Computed values

1. Al8P3As5 (space group R3m), neutral Al vacancy (site 8 of 8), 48-atom cell: PBE+D3(BJ) (remark: doubtful: the moment doesn't fit the electron count, so bands are partly filled on this k-mesh) net spin moment of the cell 1.211 μB, largest spin moment on one atom 0.105 μB
2. SiGe(001) surface (space group C2/c), 5.6 Å slab, dangling bonds saturated with H: LDA (remark: doubtful: it includes the strain energy of another functional's geometry) surface energy relative to the bulk and H2 molecules 0.142 J/m²
3. KInS2(11-20) surface (space group R-3m), 7.9-Å-thick slab: PBE0@PBE electron affinity 2.17 eV
4. MgZnO2 (space group P-4m2), neutral vacancy on the O sublattice (V_{O}), 32-atom supercell, elemental reference states: MACE-MPA-0 (machine-learned potential) defect formation energy 5.32 eV
5. zinc-blende GaP (space group F-43m), (110) surface, 9.7 Å film: HSE06@PBE electron affinity 4.09 eV [expt.: electron affinity 3.74 eV ((110) face, photoemission ionisation energy less the band gap)]
6. ZrCo6Si2Ge4 (space group P-6m2): WC energy of formation -0.49 eV per atom
7. PbCdTe2(11-20) surface (space group R-3m), 4.4-Å-thick slab: PET-OMAD-S (machine-learned potential) surface energy 0.18 J/m²
8. CoCu(11-20) surface (space group P-6m2), 6.1-Å-thick slab: WC net moment 0.85 μB per atom
9. InPbTe2, (110)-oriented slab, ~13 Å thick ({100} of the parent cubic lattice): PBEsol lattice constant a 6.302 Å, lattice constant b 6.306 Å, mean distance to the nearest neighbour 3.053 Å, height between the outermost atoms 9.838 Å
10. Si2CGe(110) surface (space group I-42d), 8.8-Å-thick slab: PBEsol surface energy 1.59 J/m²
11. TaNb2Al9(001) surface (space group Immm), 11.5-Å-thick slab: r²SCAN density of states within about 0.2 eV of the Fermi level 0.391 states/eV per atom
12. Al3As2Sb (space group I-4m2), (100) surface, 6.3 Å film: PBE surface energy 0.66 J/m²
13. InAl5(010) surface (space group C2/m), 9.1-Å-thick slab: PBE mean distance to the nearest neighbour 2.835 Å, distance between the film's outermost nuclei 7.140 Å, shortest distance between two atoms 2.814 Å
14. Ba4Zn3CdO4Se4 (space group Pm): HSE03 calculated band gap 1.34 eV
15. TiCoSi(001) surface (space group Pnma), 10.3-Å-thick slab: rev-vdW-DF2 (remark: doubtful: it includes the strain energy of another functional's geometry) surface energy 3.02 J/m²
16. 2-MnP4 (space group P-1), (010) surface, 10.8 Å film: MACE-MPA-0 (machine-learned potential) surface energy 0.76 J/m²
17. Y3Ag2, (100)-oriented slab, ~8 Å thick, outermost Ag replaced by Au: PBEsol density of states within about 0.2 eV of the Fermi level 1.330 states/eV per atom
18. fcc La (space group Fm-3m), (311) surface, 10.8 Å film: PBE (remark: doubtful: it includes the strain energy of another functional's geometry) surface energy 0.83 J/m²
19. 6H-CdI2 (space group P-3m1), sheet, 3 layers: HSE06+D3(BJ) calculated smallest direct gap 3.363 eV [expt.: CdI2 (P63mc): smallest direct gap 3.8 eV (at an unstated temperature, by optical reflectivity, on a single crystal)]
20. In3Ga3S2Se4 (space group Cm), sheet, 2 layers: PBE+D3(BJ) mean distance to the nearest neighbour 2.486 Å, height between the outermost atoms 13.27 Å, mean spacing of the layers 8.095 Å
21. HfTiGe2Te8 (space group Cm): rVV10 lattice constant a 16.18 Å, lattice constant b 4.018 Å, lattice constant c 11.10 Å, density 6.411 g/cm³, mean distance to the nearest neighbour 2.772 Å, β of the conventional cell 90.43 °
22. HfNbO4 (space group P-4m2), neutral Li interstitial (Li_{i}), 24-atom supercell, elemental reference states: SevenNet-l3i5 (machine-learned potential) defect formation energy 0.35 eV
23. VSe (space group P63/mmc), (10-10) surface, 6.3 Å film: PBEsol mean distance to the nearest neighbour 2.369 Å, distance between the film's outermost nuclei 5.176 Å, shortest distance between two atoms 2.239 Å
24. SnGe2S3(11-20) surface (space group P3m1), 3.8-Å-thick slab: HSE06 ionization potential 5.27 eV